Calculated properties

Experimentally, GeRu (P213) has a = 4.85 Å (cubic). With AM05, we obtain for FeSi-type GeRu a unit cell dimension a of 4.818 Å.

When YB2 (P6/mmm) is measured, a = 3.304, c = 3.846 Å (AlB2 type). With r²SCAN+rVV10, we obtain for AlB2-type yttrium diboride a unit cell dimension a of 3.294 Å and a length of lattice vector c of 3.859 Å.

In experiments on MgSiP2 (I-42d), a = 5.718 Å (chalcopyrite, 298 K). With HSE06 hybrid DFT, we obtain for chalcopyrite MgSiP2 (I-42d) a unit cell dimension a of 5.718 Å and a length of lattice vector c of 10.185 Å.

Experiment gives AgAlSe2 (I-42d) a = 5.968, c = 10.77 Å (chalcopyrite, 298 K). Calculations on chalcopyrite AgAlSe2 (I-42d) with DFT (PBEsol) yield a unit cell dimension a of 5.913 Å and a length of lattice vector c of 11.020 Å.

Measurements on BaGa4Se7 (Pc) find a = 7.625, b = 6.511, c = 14.702 Å (X-ray diffraction, on the paper's own axes). Calculations on BGSe (Pc, monoclinic) with r²SCANh yield a unit cell dimension a of 7.680 Å, a cell parameter along the b axis of 6.572 Å, a length of lattice vector c of 14.862 Å and a beta of 120.91 °.

Experimentally, O18Se5Sr2V3 (Pnma) has a = 16.921, b = 10.644, c = 9.059 Å (293 K, diffraction, on the paper's own axes). With r²SCAN0, we obtain for O18Se5Sr2V3 (Pnma, orthorhombic) a unit cell dimension a of 16.799 Å, a cell parameter along the b axis of 10.610 Å and a length of lattice vector c of 9.020 Å.

As measured, GdPt (Pnma) has a = 7.088, b = 4.499, c = 5.591 Å (polycrystal, diffraction, on the paper's own axes). Calculations on GdPt (Pnma) with r²SCAN+rVV10 yield a unit cell dimension a of 7.118 Å, a cell parameter along the b axis of 4.479 Å and a length of lattice vector c of 5.586 Å.

Measurements on B2CeCo3 (P6/mmm) find a = 5.058 Å (298 K). With optB86b-vdW, we obtain for B2CeCo3 (P6/mmm, hexagonal) a unit cell dimension a of 5.013 Å and a length of lattice vector c of 3.007 Å.

Measurements on CGeTi2 (P63/mmc) find a = 3.078 Å (powder). Calculations on MAX-phase CGeTi2 with revTPSS yield a unit cell dimension a of 3.065 Å and a length of lattice vector c of 12.892 Å.

Experiment gives Nb5Ga3 (I4/mcm) a = 10.32, c = 5.06 Å (W5Si3 type). Calculations on Nb5Ga3 (I4/mcm) with RPBE yield a unit cell dimension a of 10.419 Å and a length of lattice vector c of 5.111 Å.

Experimentally, InPS4 (I-4) has a = 5.59 Å (tetragonal). Calculations on InPS4 (I-4) with revTPSS yield a unit cell dimension a of 5.801 Å and a length of lattice vector c of 8.870 Å.

Experimentally, Ni2HfSn (Fm-3m) has a = 6.24 Å (diffraction). With RPBE, we obtain for full-Heusler Ni2HfSn (Fm-3m) a unit cell dimension a of 6.339 Å.

As measured, Tl2TeI6 (P21/c) has a = 7.765, b = 8.174, c = 13.756 Å (X-ray powder diffraction, on the paper's own axes). Calculations on Tl2TeI6 (P21/c) with r²SCAN+D3 yield a unit cell dimension a of 7.757 Å, a cell parameter along the b axis of 8.381 Å, a length of lattice vector c of 13.608 Å and a beta of 124.07 °.

In experiments on Hf2InC (P63/mmc), a = 3.3, c = 14.73 Å (MAX phase). Calculations on hafnium indium carbide MAX phase with revTPSS yield a unit cell dimension a of 3.294 Å and a length of lattice vector c of 14.711 Å.

When TiO2 (I41/amd) is measured, a = 3.8 Å (anatase, XRD). Calculations on anatase (titanium dioxide) with BEEF-vdW yield a unit cell dimension a of 3.811 Å and a length of lattice vector c of 9.716 Å.

Experiment gives CeN (Fm-3m) a = 5.01 Å (NaCl type, structure type probable). With B3LYP, we obtain for B1 cerium nitride a unit cell dimension a of 5.247 Å.